{"compound": "Y2CrMnO6", "space_group": "P21/c", "system": "(010) surface, 5.6 Å film", "method": "DFT-HSE06", "remark": "not the ground state", "largest local spin magnetic moment μ_spin [μB]": 3.346}
{"compound": "K2NiO2", "system": "(110)-oriented slab, thickness ≈ 11 Å, Fe substituted for the outermost Ni", "method": "DFT-PBEsol", "remark": "doubtful: differences from other cells or methods may come from unequal k-meshes, smearings or other settings", "largest local spin magnetic moment μ_spin [μB]": 2.888}
{"compound": "K2OsBr6", "space_group": "#12", "system": "(001) slab, 17.8 Å thick", "method": "DFT-r2SCAN", "largest local spin magnetic moment μ_spin [μB]": 1.405}
{"compound": "FrCoF3", "space_group": "#194", "system": "Co-site Cu, 1/6 substitution", "method": "r2SCAN+rVV10", "remark": "doubtful: the run may have ended in a false, metastable or unconverged electronic or spin state", "largest local spin magnetic moment μ_spin [μB]": 2.765}
{"compound": "Mn3Al4", "space_group": "I4/mmm", "system": "Cu substituting for Mn (8-fold site), 1 in 15", "method": "DFT-r2SCAN", "largest local spin magnetic moment μ_spin [μB]": 3.491}
{"compound": "clinopyroxene NaFeGe2O6", "lab value": "ordered moment 4.09 μB (for Fe, at 2.5 K, by neutron diffraction)", "method": "r2SCAN+rVV10", "remark": "not the ground state", "largest local spin magnetic moment μ_spin [μB]": 4.047}
{"compound": "FeVO4", "space_group": "I-4m2", "lab value": "FeVO4 (P-1): ordered moment 4.51 μB (for Fe, the largest of three sites, along the ellipse's major axis, at 2 K, by neutron diffraction)", "method": "rev-vdW-DF2", "largest local spin magnetic moment μ_spin [μB]": 3.702}
{"compound": "NiGeO3", "space_group": "#148", "system": "(0001) slab, 18.2 Å thick", "method": "DFT-r2SCAN", "largest local spin magnetic moment μ_spin [μB]": 1.683}
{"compound": "NiAgCu3", "space_group": "#160", "system": "(11-20) slab, 3.9 Å thick", "method": "r2SCAN+rVV10", "largest local spin magnetic moment μ_spin [μB]": 0.805}
{"compound": "Na2TiNi2S4", "space_group": "#12", "system": "(010) slab, 5.2 Å thick", "method": "DFT-HSE06", "largest local spin magnetic moment μ_spin [μB]": 1.120}
{"compound": "Cs2KCr3Te6", "space_group": "#12", "method": "vdW-DF-cx", "largest local spin magnetic moment μ_spin [μB]": 3.231}
{"compound": "Ca2MnI6", "system": "two-dimensional crystal", "method": "r2SCAN+rVV10", "largest local spin magnetic moment μ_spin [μB]": 4.667}
{"compound": "FeNb2O6", "space_group": "#12", "system": "(010) slab, 7.5 Å thick", "method": "r2SCAN+rVV10", "largest local spin magnetic moment μ_spin [μB]": 3.506}
{"compound": "wolframite-type NiMoO4", "system": "Ni-site Pd, 1/4 substitution", "method": "DFT-HSE06", "largest local spin magnetic moment μ_spin [μB]": 1.719}
{"compound": "La2CoMnO6", "space_group": "R-3", "system": "(11-20) surface, 5.5 Å film", "method": "DFT-r2SCAN", "largest local spin magnetic moment μ_spin [μB]": 3.203}
{"compound": "CsYMnBr6", "space_group": "P312", "method": "LDA+U+SOC", "largest local spin magnetic moment μ_spin [μB]": 4.563, "max. abs. orbital moment on a single atom [μB]": 0.006}